DFT results

1. CaZnAs (C2/m): SevenNet-l3i5+D3(BJ) (machine-learned potential) volume 22.3 Å³/atom
2. ZrMoSn2S8 (C2/m): r2SCAN volume 23.3 Å³/atom
3. Hg5Se3Te2 (Imm2), at 1 GPa: BEEF-vdW volume 33.4 Å³/atom
4. A15 Nb3Au, (111) biaxial strain, ε = +3%: MACE-MPA-0 (machine-learned potential) volume 18.3 Å³/atom; vs observed: unstrained Nb3Au (Pm-3n): volume = 17.56 Å³/atom (diffraction)
5. CH2N4 (P1): r²SCAN+D3(BJ) volume 10.0 Å³/atom
6. hexagonal WC (P-6m2), -2.4% uniaxial strain along [1-100]: HSE06 volume 10.1 Å³/atom; vs observed: unstrained WC (P-6m2): volume = 10.38 Å³/atom (diffraction)
7. VFe4AlSi2 (R-3m), R-3m order with 100% unlike pairs: PBEsol volume 10.6 Å³/atom
8. TiSnS2Se2 (Cm): rVV10 volume 23.8 Å³/atom
9. La3LuBiSb3 (Amm2), (001) biaxial strain, ε = +0.75%: PBEsol volume 32.6 Å³/atom
10. Sc3S4 (C2/m), (010) biaxial strain, ε = -1.5%: PBEsol volume 18.9 Å³/atom
11. Cr4Al3 (I4/mmm), (001) biaxial strain, ε = +1.6%: r2SCAN (remark: doubtful) volume 13.7 Å³/atom
12. B5P2AsSb2 (Imm2): r2SCAN volume 14.5 Å³/atom
13. UFe2P2 (P4/nmm): LDA volume 12.9 Å³/atom
14. Pd5Ag2S (I4mm): vdW-DF-C09 volume 15.5 Å³/atom
15. CsCl-type RuSi (Pm-3m): r2SCAN volume 12.4 Å³/atom
16. cubic perovskite LaGaO3: PET-OMat-S (machine-learned potential) volume 12.0 Å³/atom; vs observed: LaGaO3 (Pnma): volume = 11.74 Å³/atom (diffraction)